DFT-PBE predicts that the (100) facet of Al₂As₂In₃Sb₃ (space group Imm2) (slab thickness = 8.9 Å) has an electron affinity (EA) of 3.96 eV.
SevenNet-l3i5 (machine-learned potential) gives the (100) surface of Ni3Pd (space group Pmmn) (4.2 Å film) a specific surface energy of 1.44 J m⁻².
r2SCAN+SOC predicts that a (110)-oriented film of GaP (gallium(III) phosphide) (approximately 10 Å thick) has an electron affinity (EA) of 4.36 eV.
DFT-PBE predicts that the (10-10) facet of 2H-carborundum (space group P6₃mc) (d_slab = 16.1 Å, hydrogen termination) has a VBM depth below vacuum of 4.93 eV.
DFT-PBEsol gives the (110) facet of AuCoMn₂ (space group P4/mmm) (slab thickness = 6.3 Å) (remark: not the ground state) a mean nearest-neighbor separation of 2.506 Å, a z_max − z_min of the slab's atomic positions of 4.189 Å and a minimum distance between any two atoms of 2.364 Å.
DFT (r2SCAN) gives the (11-20) facet of layered LiO₂Ti (slab thickness = 5.8 Å) a DOS within ~0.2 eV of EF of 0.391 states/eV per atom.
hybrid DFT (HSE06) gives the (110) surface of Mg2Si (space group Fm-3m) (11.2 Å film) a computed minimum direct band gap of 0.950 eV. When bulk Mg2Si (Fm-3m) is measured, the smallest direct gap is 2.17 eV (roughly, at 77 K, by reflectivity).
DFT (LDA) predicts that TiNiSi2 (space group Pmn21) has a DOS within ~0.2 eV of EF of 0.341 states/eV per atom.
DFT (LDA) gives the (11-20) surface of GaAlSb2 (space group R3m) (4.3 Å film) a VBM depth below vacuum of 5.16 eV.
DFT-PBEsol gives Al2InGaO6 (space group R3) a hole effective mass (harmonic mean over directions) of 1.633 m_e, a Voigt–Reuss–Hill shear modulus of 108.9 GPa, an aggregate Young's modulus Y (VRH) of 277.7 GPa, a C11 of 394.9 GPa, a C12 of 162.6 GPa and a C13 of 109.3 GPa.
DFT-PBE predicts that In4Ga2P3As3 (space group P1) has a cell length a of 4.190 Å, a unit cell dimension b of 7.254 Å and a cell parameter along the c axis of 11.11 Å.
PBE+D3(BJ) predicts that Ge₂S₇SeSn₂ (space group P3m1) has an E_form of -0.40 eV/atom.
DFT-PBE predicts that the (010) facet of NiPtZr₂ (space group P2₁/m) (slab thickness = 8.4 Å) has a DOS within ~0.2 eV of EF of 0.906 states/eV per atom.
DFT-PBE predicts that the (100) facet of CRu₂Si (space group P2₁) (slab thickness = 13.2 Å) has a vacuum work function of 4.25 eV.
GFN1-xTB (tight binding) gives CGe₆Sn (space group P3m1) a DOS within ~0.4 eV of EF of 0.148 states/eV per atom.
PET-OMat-S (machine-learned potential) gives the (111) surface of NiTi2 (space group Fm-3m) (6.7 Å film) a specific surface energy of 1.26 J m⁻².